Calculated properties

Calculations on NpI<sub>3</sub> in P6<sub>3</sub>/m, hexagonal with HSE06 (remark: not the ground state) yield an average volume per atom of 38.5 Å^3/atom.
With PET-OMat-S (machine-learned potential), we obtain for NiAu<sub>5</sub>Sb in P4/mmm, tetragonal an average volume per atom of 19.1 Å^3/atom.
Calculations on CuAuBa<sub>2</sub>As<sub>2</sub> in P-6m2, hexagonal (at 8 GPa) with PET-OMat-S (machine-learned potential) yield an average volume per atom of 24.0 Å^3/atom.
Calculations on HfSe2 in Pa-3 with rev-vdW-DF2 yield an average volume per atom of 23.6 Å^3/atom.
With r2SCAN+SOC, we obtain for AuHf<sub>4</sub>GeC<sub>2</sub> in P-6m2, hexagonal (-3% biaxial strain in the (0001) plane) an average volume per atom of 15.4 Å^3/atom.
Calculations on CsO<sub>3</sub>Cl in R3m, rhombohedral with r2SCAN yield an average volume per atom of 19.6 Å^3/atom. When CsO3Cl (R3m) is measured, the volume is 19.67 Å³/atom (298 K, diffraction).
Calculations on SrHF in P4/nmm with SevenNet-l3i5 (machine-learned potential) yield an average volume per atom of 16.4 Å^3/atom.
With r2SCAN, we obtain for NiCa<sub>2</sub>N<sub>2</sub> in C2/m, monoclinic (+1% uniaxial strain along [010]) an average volume per atom of 15.1 Å^3/atom. As measured, unstrained NiCa2N2 (I4/mmm) has a volume of 15.56 Å³/atom (297 K, diffraction).
Calculations on Ba2Mg4Cu2ZnCd in P4mm with HSE06 yield an average volume per atom of 26.5 Å^3/atom.
Calculations on GaBN<sub>2</sub> in P3m1, trigonal with WC yield an average volume per atom of 8.6 Å^3/atom.
Calculations on Pt<sub>5</sub>Pd in C2/m, monoclinic (-1.5% uniaxial strain along [010]) with PBEsol yield an average volume per atom of 14.8 Å^3/atom.
Calculations on V<sub>2</sub>Nb<sub>2</sub>Ti<sub>3</sub> in C2/m, monoclinic with r2SCAN yield an average volume per atom of 16.3 Å^3/atom.
Calculations on Cr<sub>2</sub>Nb<sub>2</sub>TaN<sub>5</sub> in Imm2, orthorhombic with PBEsol yield an average volume per atom of 9.8 Å^3/atom.
Calculations on SbNiO<sub>3</sub> in Pnma, orthorhombic with r2SCAN (remark: not the ground state; doubtful: the cells may be in different spin or electronic states, so their differences needn't come from the stated change) yield an average volume per atom of 11.0 Å^3/atom.
Calculations on Co<sub>2</sub>PbF<sub>6</sub> in P-31m, trigonal with r2SCAN yield an average volume per atom of 14.5 Å^3/atom.
Calculations on TaTi2Se6 in C2/m (-3.6% biaxial strain in the (001) plane) with HSE06+D3(BJ) yield an average volume per atom of 20.2 Å^3/atom.